| Compound | Symmetry | System | Functional | Remark | Result | experiment |
|---|---|---|---|---|---|---|
| Ta2MnRu | P4/mmm | - | SOGGA | - | heat of formation -0.3 eV atom⁻¹ | - |
| Al3InBAs5 | Cm, monoclinic | - | SCAN | doubtful: it includes the strain energy of another functional's geometry | heat of formation -0.3 eV atom⁻¹ | - |
| SrNaSbCl6 | P312, trigonal | - | MACE-MPA-0+D3(BJ) (machine-learned potential) | without LO-TO splitting | highest optical phonon frequency at Γ 243 1/cm | - |
| Pd2Pt3Fe4 | C2/m, monoclinic | - | EAM (force field) | without LO-TO splitting | highest optical phonon frequency at Γ 240 1/cm | - |
| ZnPtSn | F-43m | - | MACE-MPA-0 (machine-learned potential) | - | cell volume per atom 20 Å³ per atom | - |
| AlNi5Co | I4mm, tetragonal | with the lattice vectors of CoCu5Al | r²SCAN | - | D(E) averaged from about 0.2 eV below to about 0.2 eV above E_F 1.110 states/eV per atom; DOS spin polarization near E_F -70.00 %; maximum local spin moment 2.065 μB | - |
| CuZn2Y2 | C2/m, monoclinic | - | r²SCAN | - | cell volume per atom 21 Å³ per atom | - |
| YSc5AlN7 | R3m | - | PBEsol | - | cell volume per atom 11 Å³ per atom | - |
| Hf2CrN | P63/mmc | - | r²SCAN | not the ground state | cell volume per atom 15 Å³ per atom | - |
| germanium(II) selenide (GeSe) | Pmma, orthorhombic | - | rev-vdW-DF2 | - | cell volume per atom 29 Å³ per atom | GeSe (Pnma): volume 22.91 Å³/atom (diffraction) |
| AlAu6La2 | P-3m1, trigonal | - | PBEsol | - | bulk modulus 107 GPa | - |
| AuRhMg4 | Cmmm, orthorhombic | - | SCAN | - | heat of formation -0.5 eV atom⁻¹ | - |
| In2O3 | Cmc21 | - | PBEsol | doubtful | hole conductivity effective mass (directional harmonic mean) 2.572 m_0 | - |
| ZnCd2S3 | Cc, monoclinic | - | HSE06 | - | computed electronic band gap 2.3 eV | - |
| Sn2SiSSe5 | P3m1, trigonal | - | rev-vdW-DF2 | - | heat of formation -0.3 eV atom⁻¹ | - |
| Ga2Mn6C | Fm-3m, cubic | - | PBEsol | - | heat of formation -0.1 eV atom⁻¹ | - |